Calculated properties

r2SCAN+SOC run on Si₄TaTi in F222, No. 22, neutral titanium vacancy defect, vs. pure elements, 36 atoms/cell (remark: doubtful: it includes the strain energy of another functional's geometry) finished: defect formation energy = 4.00 eV
r²SCAN run on Ge₇Si₅ in R3, No. 146, substitutional arsenic impurity at the silicon site (site 1 of 5), on 1 of 10 sublattice sites finished: substitution energy = 0.56 eV
GGA-PBE run on Ge₂Ni₂Y in I4/mmm, No. 139, (100) facet, 6.1 Å thick finished: work function = 4.21 eV
LAK run on 3R-molybdenum disulfide in R3m, No. 160, freestanding sheet, number of layers: 2 (remark: doubtful) finished: electron affinity = 4.41 eV [experiment: MoS2 (P63/mmc): electron affinity = 4 eV]
GGA-PBE run on AsNb₂P in Imm2, No. 44 (remark: doubtful) finished: density of states within about 0.2 eV of the Fermi level = 0.172 states/eV per atom, mean Fermi velocity = 3.123 10⁵ m/s
GGA-PBEsol run on wurtzite cadmium telluride in P6₃mc, No. 186, (112̄0) facet, 13.8 Å thick finished: ionization potential = 5.32 eV [experiment: CdTe (F-43m): ionisation energy = 5.8 eV]
PET-OMAD-S (machine-learned potential) run on Pt₂STe in P2₁/m, No. 11 finished: energy of formation = -0.29 eV per atom
PW91 run on BaPbSe₆V₂ in P6̄m2, No. 187 finished: density of states within about 0.4 eV of the Fermi level = 0.696 states/eV per atom, spin polarisation near the Fermi level = 59.27 %, largest spin moment on one atom = 0.928 μB
GGA-PBEsol run on sodium zinc antimonide in P4/nmm, No. 129, (100) facet, 4.4 Å thick finished: computed band gap = 0.38 eV
MS2 run on tungsten disulfide in P6₃/mmc, No. 194, freestanding sheet, number of layers: 2 finished: ionization potential = 5.41 eV [experiment: WS2 (R3m): ionisation energy = 5.74 eV (film, 1 layer)]
r²SCAN run on zinc-blende indium antimonide, (110) facet, 9.4 Å thick finished: surface energy = 0.44 J/m²
PET-OMat-S (machine-learned potential) run on AlMg₄Sb in R3̄m, No. 166, substitutional silver impurity at the magnesium site (10-fold site), on 1 of 16 sublattice sites finished: substitution energy = -0.11 eV